{"formula": "TaVO₅", "sg": "P2₁/m", "case": "+1.2% biaxial strain in the (001) plane", "xc": "PET-MAD-S 1.6 (machine-learned potential)", "volume [Å³ per atom]": 13.1, "lab value": "unstrained TaVO5 (Pnma): volume 16.19 Å³/atom (diffraction)"}
{"formula": "TiSiCSn", "sg": "R3m", "xc": "rev-vdW-DF2", "volume [Å³ per atom]": 16.3}
{"formula": "V₂O₅", "sg": "Cmmm", "xc": "MACE-MPA-0 (machine-learned potential)", "volume [Å³ per atom]": 12.0, "lab value": "V2O5 (Pmmn): volume 12.91 Å³/atom (diffraction)"}
{"formula": "Ag3In", "sg": "Cmmm", "xc": "DFT-PBEsol", "volume [Å³ per atom]": 18.4, "lab value": "Ag3In (Pm-3m): volume 17.79 Å³/atom (diffraction)"}
{"formula": "BVSe₄", "sg": "Cmmm", "case": "at 15 GPa", "xc": "DFT-PBEsol", "volume [Å³ per atom]": 15.9}
{"formula": "ordered Ge₀.₂₅Si₀.₇₅C", "sg": "P3m1", "xc": "DFT-PBEsol", "volume [Å³ per atom]": 10.8}
{"formula": "GaP", "sg": "R3̄m", "case": "at 4 GPa", "xc": "DFT-PBEsol", "volume [Å³ per atom]": 19.7, "lab value": "GaP (F-43m) at ambient pressure: volume 20.24 Å³/atom (diffraction)"}
{"formula": "Pd3Al", "sg": "Pm-3m", "xc": "DFT-PBEsol", "volume [Å³ per atom]": 14.3}
{"formula": "Ge3SiO8", "sg": "P2", "xc": "rigid-ion Morse (force field)", "volume [Å³ per atom]": 9.1}
{"formula": "ZrSnO₄", "sg": "Pc", "xc": "DFT-PBEsol", "volume [Å³ per atom]": 11.7}
{"formula": "ordered Mg₀.₅Hg₀.₅S", "sg": "P4̄m2", "xc": "PET-MAD-S 1.6 (machine-learned potential)", "volume [Å³ per atom]": 24.3}
{"formula": "SrSeS", "sg": "Cc", "xc": "MACE-MPA-0 (machine-learned potential)", "volume [Å³ per atom]": 28.2}